At the MS1 level, Ca1 Pt1 Ru1 Si2 (space group I-4m2, #119) shows a V/N of 16.8 A^3/atom. At the HSE06 level, Al2NP (space group R3m) (at 5 GPa) shows a V/N of 14.4 A^3/atom. At the PET-OMat-S (machine-learned potential) level, Al1 As1 Ga1 N1 (space group P-4m2, #115) shows a V/N of 16.6 A^3/atom. According to HSE06, HfZrIr4Ga2 (space group Cmmm) has a V/N of 15.6 A^3/atom. At the PET-OMat-S (machine-learned potential) level, B2 Ga1 In1 N4 (space group I-42m, #121) (uniaxial [001] strain of -1.6%) shows a V/N of 9.3 A^3/atom. According to r2SCAN+D3(BJ), Mo4 N3 (space group Cmmm, #65) has a V/N of 10.8 A^3/atom. According to GGA-PBEsol, InGa2AsSb2 (space group P3m1) (-1.2% biaxial strain in the (0001) plane) has a V/N of 28.1 A^3/atom. According to PBE0, Mg1 N4 Y2 Zr1 (space group I-42m, #121) has a V/N of 16.2 A^3/atom. Experimentally, Sn1 Ti2 (P63/mmc) at ambient pressure has a volume of 17.81 Å³/atom (diffraction). At the PET-MAD-S 1.6 (machine-learned potential) level, Sn1 Ti2 (space group P6_3/mmc, #194) (at 8 GPa) shows a V/N of 17.1 A^3/atom. According to GGA-PBEsol, ordered Si0.5Ge0.5 (space group C2/m, #12) has a V/N of 21.3 A^3/atom. At the GGA-PBEsol level, ordered Cd0.4Zn0.6O (space group Cm, #8) (uniaxial [100] strain of +1.2%) shows a V/N of 13.3 A^3/atom. At the HSE06 level, Hg4 Mg1 S1 Se4 (space group R3m, #160) shows a V/N of 28.1 A^3/atom. At the rSCAN level, Pd1 Sb1 Ti6 (space group Pm-3, #200) shows a V/N of 16.7 A^3/atom. At the rVV10 level, ZrSn2S5Se (space group P3m1) shows a V/N of 24.0 A^3/atom. At the LDA level, ZnBiI (space group Cmcm) (-1.6% uniaxial strain along [001]) shows a V/N of 34.0 A^3/atom. As measured, In1 O4 P1 (Cmcm) has a volume of 11.75 Å³/atom (diffraction). At the GGA-PBEsol level, In1 O4 P1 (space group I4_1/amd, #141) shows a V/N of 11.1 A^3/atom. At the PET-OMat-S (machine-learned potential) level, Pb2SeTe (space group P4/nmm) (+0.8% biaxial strain in the (001) plane) shows a V/N of 33.3 A^3/atom. At the PET-OMat-S (machine-learned potential) level, Br1 Cs3 F2 (space group P-3m1, #164) shows a V/N of 34.6 A^3/atom. According to WC, N3 V1 W2 (space group R32, #155) has a V/N of 9.6 A^3/atom. According to r²SCAN, Ir1 Pt2 V3 (space group C2/m, #12) has a V/N of 13.9 A^3/atom. According to rSCAN, Al1 As1 Ga1 P1 (space group R3m, #160) (uniaxial [0001] strain of -3%) has a V/N of 21.3 A^3/atom. According to r²SCAN, HgCd4SeTe4 (space group R3m) has a V/N of 34.0 A^3/atom. At the rev-vdW-DF2 level, Sr4BiTeSBr (space group I-4m2) shows a V/N of 34.9 A^3/atom. According to r²SCAN, Ag2 Cl4 Zn1 (space group I-4, #82) has a V/N of 25.6 A^3/atom.